Simulation summary

Calculations on tantalum tetratelluride (P4/mcc) with DFT-PBE yield a volume of 30.6 A^3/atom. When TaTe4 (P4cc) is measured, the volume is 28.89 Å³/atom (diffraction).